Calculated properties

Rh5Mo (#8) | LDA | mean atomic volume 13.5 Å^3/atom
ordered AlSeCl0.5Br0.5 (#25), +1.2% biaxial strain in the (001) plane | PBE+D3(BJ) | mean atomic volume 22.9 Å^3/atom
ordered Sn0.5Si0.5O2 (#65), -3% biaxial strain in the (001) plane | SevenNet-l3i5 (machine-learned potential) | mean atomic volume 9.8 Å^3/atom
FeRuBi2O6 (#146), -1.2% biaxial strain in the (0001) plane | PBE (remark: not the ground state) | mean atomic volume 12.8 Å^3/atom
ordered Cd0.75Hg0.25S (#215) | PBEsol | mean atomic volume 24.9 Å^3/atom
NiCo2Si6 (#139), -2% uniaxial strain along [110] | GFN1-xTB (tight binding) | mean atomic volume 14.0 Å^3/atom
GeSc2Te4 (I-4m2) | SevenNet-l3i5 (machine-learned potential) | mean atomic volume 29.4 Å^3/atom
GeSi15 (Amm2), +0.5% biaxial strain in the (010) plane | PBEsol | mean atomic volume 20.4 Å^3/atom
ordered TiGaSn0.5Ge0.5 (#99), -0.5% uniaxial strain along [110] | SevenNet-l3i5 (machine-learned potential) | mean atomic volume 17.9 Å^3/atom
ReCrO6 (#123) | r2SCAN | mean atomic volume 12.4 Å^3/atom
PdCoSi2 (#4), +1.6% biaxial strain in the (001) plane | PBE | mean atomic volume 12.7 Å^3/atom
ScCu2GaO4 (P-3m1), +0.8% uniaxial strain along [0001] | MACE-MPA-0 (machine-learned potential) | mean atomic volume 12.5 Å^3/atom
W3TaGeSi7 (#8), +1.5% uniaxial strain along [010] | PET-OMAD-S (machine-learned potential) | mean atomic volume 13.9 Å^3/atom
ordered Cs0.5Na0.5Cl (#166), -1.5% biaxial strain in the (0001) plane | PBE | mean atomic volume 31.8 Å^3/atom
PdPt3GeSi3 (#6), -0.5% biaxial strain in the (010) plane | AM05 | mean atomic volume 15.0 Å^3/atom
ZnBaC2O6 (#166) | MACE-MPA-0 (machine-learned potential) | mean atomic volume 13.0 Å^3/atom
ordered In0.125Ga0.5Al0.375Sb (#160), +1.2% biaxial strain in the (10-10) plane | PBEsol | mean atomic volume 30.1 Å^3/atom
ordered Mg0.375Zn0.625O (#6), +1% uniaxial strain along [001] | PBEsol | mean atomic volume 11.9 Å^3/atom
AlB2N2As (#8) | rVV10 | mean atomic volume 14.5 Å^3/atom
ordered In0.5Al0.5P0.75As0.25 (#25) | PBEsol | mean atomic volume 23.4 Å^3/atom
Mg2CdZnO4 (C2) | MACE-MPA-0 (machine-learned potential) | mean atomic volume 10.8 Å^3/atom
CrMoN2 (Pmma) | MACE-MPA-0 (machine-learned potential) (remark: doubtful: the cells may differ in a second way, such as a distortion that only some of them made, so their differences needn't come from the stated change) | mean atomic volume 9.2 Å^3/atom
SC16 gallium arsenide, +1.5% biaxial strain in the (111) plane | Tersoff (force field) | mean atomic volume 20.9 Å^3/atom [observed: unstrained GaAs (F-43m): volume = 22.59 Å³/atom (diffraction)]
NaLiTaNbO6 (R3), -1% biaxial strain in the (10-10) plane | PET-OMAD-S (machine-learned potential) | mean atomic volume 11.2 Å^3/atom